Calculated properties

| crystal | space group | case | experimental value | theory | remark | result |
|---|---|---|---|---|---|---|
| RbPtO6Cl | #149 | - | - | SevenNet-0 (machine-learned potential) | - | energy of formation -0.13 eV/atom |
| Pd3In | #71 | - | - | PBEsol+DMFT | - | largest lasting moment of a d shell in the paramagnet 0.017 μB; largest instantaneous moment of a d shell 0.684 μB; mass enhancement of the quasiparticles 1.041 |
| ruthenium aluminide | #38 | - | RuAl (Pm-3m): band gap = 0 eV (metallic, no gap) | MGGAC | - | calculated band gap 0.00 eV |
| SrGaBS4 | #125 | - | - | HSE06 | - | elastic constant C33 134.5 GPa; elastic constant C44 17.73 GPa; Poisson's ratio (Hill average) 0.269; longitudinal speed of sound in a polycrystal 4.728 km/s; transverse speed of sound in a polycrystal 2.659 km/s; elastic Debye temperature 310.5 K |
| BaCa3Te4 | #221 | - | - | r2SCANh | - | calculated smallest direct gap 2.452 eV |
| CsRbSe | #129 | - | - | PBEsol | - | elastic constant C13 11.30 GPa; elastic constant C33 27.83 GPa; elastic constant C44 4.67 GPa; Poisson's ratio (Hill average) 0.317; longitudinal speed of sound in a polycrystal 2.342 km/s; transverse speed of sound in a polycrystal 1.212 km/s |
| Ba2Ag5LaSe5S | #8 | (010) plane strained biaxially by +1% | - | PBEsol | - | volume 25.1 Å³/atom |
| NaGaSe2O8 | #12 | - | - | HSE06 | - | calculated band gap 4.85 eV |
| NiPt2Cu | #47 | - | - | SevenNet-0 (machine-learned potential) | - | shear modulus (Hill average) 57.71 GPa; Young's modulus (Hill average) 157.9 GPa; Poisson's ratio (Hill average) 0.368; longitudinal speed of sound in a polycrystal 4.219 km/s; transverse speed of sound in a polycrystal 1.929 km/s; elastic Debye temperature 270.4 K |
| BaCu2As2 | #129 | [001], [100] shear strain component = +2.4% | - | PET-OMAD-S (machine-learned potential) | without LO-TO splitting | top optical phonon 191 cm-1 |
| Ba2PtSi | #160 | - | - | r2SCAN | - | resistivity from phonons at 300 K (in the basal plane) 56.62 μΩ cm; resistivity from phonons at 300 K (along c) 150.0 μΩ cm; electron-phonon coupling constant λ 0.913; electrons' mean free path at 300 K 6.127 nm |
| Nb2Ru3In | P4/mmm | - | - | r2SCAN+rVV10 | - | volume 15.9 Å³/atom |